Calculated properties

DFT-PBEsol gives hafnium titanate (No. 11) a volume of 11 A^3/atom. DFT-PBEsol gives AlCu (No. 11) a volume of 14 A^3/atom. As measured, AlCu (C2/m) has a volume of 14.03 Å³/atom (diffraction).